formula; space group; system; theory; remark; result; experiment
orthorhombic Na₂PtS₂; #71; -; DFT (PBEsol); -; static dielectric constant 14.3; -
orthorhombic CoRh; #38; -; HSE12; doubtful: the cell isn't fully relaxed; net magnetic moment 1.63 μB per atom; -
cubic NbNiCo₄; #216; -; hybrid DFT (HSE06); -; net magnetic moment 1.11 μB per atom; -
monoclinic ordered Ga₂Se₂.₅S₀.₅; #8; -; HSE06+D3(BJ); -; mean electron effective mass 0.17 electron masses; -
tetragonal TiTaN; #123; -; DFT (PBEsol); -; resistivity at 300 K 18.1 μΩ cm; -
monoclinic MgCd₅S₆; #8; -2.4% biaxial strain parallel to (010); DD-RSH-CAM; -; calculated band gap 3.01 eV; -
hexagonal Cu₆InSb; #187; -; DFT (r2SCAN); -; density of states within about 0.2 eV of the Fermi level 0.291 states/eV per atom; -
tetragonal TaMo₈; #139; -; r²SCAN+D3(BJ)-ATM; -; density of states within about 0.2 eV of the Fermi level 0.482 states/eV per atom; -
tetragonal ordered In₀.₅Ga₀.₅Sn; #123; -; DFT-LDA; doubtful: it relaxed to a cell whose proportions differ from the given one's by over 8%; volume 23.3 Å³ per atom; -
triclinic AsCl₂Br; #1; under an applied pressure of 6 GPa; HSE06+D3; -; "lattice constant a 3.711 Å; lattice constant b 5.157 Å; lattice constant c 5.860 Å; density 3.942 g/cm³; mean distance to the nearest neighbour 2.235 Å; shortest distance from As to its first shell of neighbours 2.197 Å"; -
CdI2-type HfS₂; -; -; rev-vdW-DF2; without LO-TO splitting; highest zone-center phonon frequency 328 cm⁻¹; highest zone-centre phonon = 337.4 cm⁻¹ (1T, single crystal, 300 K, Raman scattering)
TaW5Mo2; I4/mmm; -; hybrid DFT (HSE06); without LO-TO splitting; highest zone-center phonon frequency 271 cm⁻¹; -